DFT results

Formula & Symmetry & System & Functional & Remark & Result & experiment \\
\hline
TaMoSe$_2$Te$_2$ & No. 156 & under biaxial strain of +0.8% in the (0001) plane & WC & - & electronic DOS in a window of about ±0.2 eV centered on the Fermi energy 0.510 states/eV per atom & - \\
Ta3NbN4O4 & Cm & +3% biaxial strain in the (001) plane, other dimensions held & r²SCAN & - & average nearest-neighbor distance 1.964 angstrom; shortest Ta–X distance (X in the first shell) 1.916 angstrom; maximum distance from Ta to its first-shell neighbors 2.510 angstrom & - \\
EuAu$_5$ & No. 191 & - & GGA-PBEsol & - & volumetric mass density 15.51 g/cm³; average nearest-neighbor distance 2.846 angstrom; lattice parameter a 5.522 angstrom; length of lattice vector c 4.609 angstrom; average distance from the Eu site to its 18 nearest neighbors 3.460 angstrom & a = 5.576, c = 4.575 Å (diffraction) \\
NiAg$_3$ & No. 123 & - & WC & - & mean Fermi velocity ⟨v$_F$⟩ 5.440 10⁵ m/s & - \\
LaScB$_2$Te$_6$ & No. 148 & - & AM05 & - & electron band mass 0.71 m0 & - \\
VOSe & No. 65 & - & GGA-PBEsol & - & electronic DOS in a window of about ±0.2 eV centered on the Fermi energy 0.464 states/eV per atom; spin polarization around the Fermi energy 67.53 %; highest spin moment of any atom 1.381 Bohr magnetons & - \\
NaInBr$_4$ & No. 156 & [11-20] axis strained uniaxially by -1% & PBE+D3(BJ) & without LO-TO splitting & highest-frequency Γ mode without LO–TO splitting 181 1/cm & - \\
lithium iodide & No. 139 & - & rev-vdW-DF2 & - & cell volume per atom 31.7 Å3/atom & LiI (Fm-3m): volume = 27.00 Å³/atom (diffraction) \\
Fe$_2$OF$_3$ & No. 63 & under biaxial strain of -0.5% in the (001) plane & LDA+U & not the ground state & electronic DOS in a window of about ±0.4 eV centered on the Fermi energy 0.336 states/eV per atom; spin polarization around the Fermi energy -100 %; highest spin moment of any atom 4.063 Bohr magnetons & - \\
β-InSe & P63/mmc & - & DFT-LDA & - & lowest optical phonon frequency at Γ (imaginary shown as negative) 15.66 1/cm & - \\
Zn2Sn2GeO8 & C2/m & on the lattice of Cd2Sn2GeO8 & r²SCAN & - & electron band mass 0.20 m0 & - \\
Al$_2$AsSb & No. 115 & under biaxial strain of +1% in the (001) plane & PBEsol0 & - & calculated minimum direct band gap 1.990 eV & - \\